Computed values

Ga₂PtZn in P3̄m1, No. 164 by r²SCAN => N(E) within ~0.2 eV of E_F 0.413 states/eV per atom, mean magnitude of the group velocity on the Fermi surface 9.081 10⁵ m/s
fluorite F₂Mg, -1% uniaxial strain along [110] by vdW-DF-cx => volume per atom 10 Å3/atom [measured: unstrained F2Mg (P42/mnm): volume 10.88 Å³/atom (diffraction)]
CsSrBr3 in Pnma by PET-OMat-S (machine-learned potential) => volume per atom 42 Å3/atom
Gd₂O₂S in I4/mmm, No. 139 by PBEsol => wavenumber of the lowest-lying optical phonon at the Brillouin zone centre (negative if imaginary) 65.57 1/cm
1T-PtSe2 in P-3m1 by LDA => N(E) within ~0.2 eV of E_F 0.253 states/eV per atom, mean magnitude of the group velocity on the Fermi surface 4.867 10⁵ m/s
C₂CuGaO₆ in R3̄, No. 148 by PBEsol => formation energy -1.3 eV per atom
CoCu2 in C2/m by PBEsol => formation energy 0.2 eV per atom
ordered Hf₀.₅Zr₀.₅O₂ in P4̄m2, No. 115, +2.4% biaxial strain in the (001) plane by GW (G0W0@PBE) => calculated E_gap 5.3 eV
La₂ScTa in Pmm2, No. 25 by PBEsol => calculated E_gap 0.0 eV
IrKLaO₄ in I4mm, No. 107 by r²SCAN+rVV10 => N(E) within ~0.2 eV of E_F 0.517 states/eV per atom
CrMo₂N₆Zr₃ in P3m1, No. 156 by r²SCAN (remark: not the ground state) => N(E) within ~0.4 eV of E_F 0.361 states/eV per atom, spin polarization near the Fermi level 7.91 %, maximum local spin moment 2.192 μB
GeTiO3 in P4mm by PBEsol => calculated E_gap 1.5 eV
NiRu in P4/mmm, No. 123 by SevenNet-l3i5 (machine-learned potential) => wavenumber of the lowest-lying optical phonon at the Brillouin zone centre (negative if imaginary) 135.7 1/cm
Ta2N in P-3m1 by PET-OMat-S (machine-learned potential) => volume per atom 14 Å3/atom
MgO₃Zn₂ in C2/m, No. 12, C2/m order with 50% unlike pairs by rigid-ion Morse (force field) => volume per atom 9 Å3/atom
MgO₃Si in R3c, No. 161, -2.4% uniaxial strain along [1-100] by PBEsol => volume per atom 8 Å3/atom [measured: unstrained MgO3Si (Pbca): volume 10.39 Å³/atom (diffraction)]
Cl₆Cs₂LiSc in R3̄m, No. 166 by WC => calculated E_gap 3.8 eV
ordered Mg₀.₆Zn₀.₄O in R3̄m, No. 166, -1% uniaxial strain along [1-100] by PBEsol => calculated E_gap 2.4 eV
Ca₄Mn₆O₁₃ in Fmm2, No. 42 by PBE+U => net magnetic moment μ 0.0 μB per atom
NbP in I4₁md, No. 109, +0.75% biaxial strain in the (100) plane by PET-MAD-S 1.6 (machine-learned potential) => volume per atom 16 Å3/atom
S₂SnZn in P6̄m2, No. 187, at 1.5 GPa by PBE => calculated E_gap 0.2 eV
wurtzite HgTe in P63mc by PET-MAD-S 1.6 (machine-learned potential) => volume per atom 36 Å3/atom [measured: HgTe (F-43m): volume 33.70 Å³/atom (diffraction)]
In6Ga2Se5S3 in Pm, -0.8% biaxial strain in the (001) plane by PBE+D3(BJ) => lattice parameter a 6.712 angstrom, lattice constant b 3.864 angstrom, c 16.52 angstrom, ρ_calc 5.112 g/cc, avg. NN distance r_NN 2.514 angstrom, minimum distance from In to its nearest neighbors 2.511 angstrom
rocksalt NZr in Fm3̄m, No. 225 by r²SCAN => N(E) within ~0.2 eV of E_F 0.327 states/eV per atom, mean magnitude of the group velocity on the Fermi surface 10.39 10⁵ m/s, Voigt–Reuss–Hill shear modulus 157.5 GPa, polycrystalline Young's modulus (Hill) 394.3 GPa, C11 562.3 GPa, C12 115.9 GPa [measured: shear modulus 159 GPa (NaCl type), Young's modulus 500 GPa (cubic), C11 471 GPa (rock salt), C12 88 GPa (295 K, neutron scattering)]